SOGGA11-X predicts that ZrICl [P-1] has a calculated E_gap of 2.49 eV. r2SCAN meta-GGA gives HfTi2S4Se2 [#164] (on the lattice of HfZr2S4Se2) a calculated E_gap of 0.52 eV. RS-DDH predicts that MgCd5Te6 [#21] has a calculated E_gap of 1.68 eV. HSE06 hybrid DFT predicts that Hg4SSe2Te [#10] has a calculated E_gap of 0.00 eV. DFT-LDA predicts that L12 Pd3Sn [Pm-3m] (+3% biaxial strain in the (111) plane) has a calculated E_gap of 0.00 eV. HSE06 hybrid DFT predicts that α-Ga2O3 [R-3c] (+1.5% shear strain between [0001] and [11-20]) has a calculated E_gap of 4.60 eV. When unstrained Ga2O3 (α, corundum, R-3c) is measured, the band gap is 5.1 eV. DFT (PBEsol) predicts that Cu2GeSe3 (copper germanium selenide) [#8] has a calculated E_gap of 0.00 eV. When Cu2GeSe3 (Imm2) is measured, the band gap is 0.78 eV. DFT-LDA predicts that 8H-silicon carbide (+3.6% shear strain between [11-20] and [1-100]) has a calculated E_gap of 1.41 eV. Experimentally, unstrained SiC (8H, P63mc) has a band gap of 2.86 eV (indirect, exciton gap). HSE12s predicts that NaUO4 [#166] (+3.6% biaxial strain in the (0001) plane) has a calculated E_gap of 0.00 eV. r2SCAN meta-GGA predicts that Ru4Rh2NiAl7 [#12] has a calculated E_gap of 0.00 eV. r2SCAN meta-GGA gives InGa3P4 [#156] a calculated E_gap of 1.26 eV. CAM-B3LYP gives ZrPt2S6 [C2/m] a calculated E_gap of 4.65 eV. rSCAN gives MgAg2GeS4 [#121] a calculated E_gap of 1.31 eV. RS-DDH predicts that Si2S3Se [#1] (P1 order) has a calculated E_gap of 4.43 eV. HSE06 hybrid DFT predicts that AuAg2 [#71] has a calculated E_gap of 0.00 eV. DD-RSH-CAM gives Ba4PbO5 [I4] (on the lattice of Sr4PbO5) a calculated E_gap of 3.34 eV.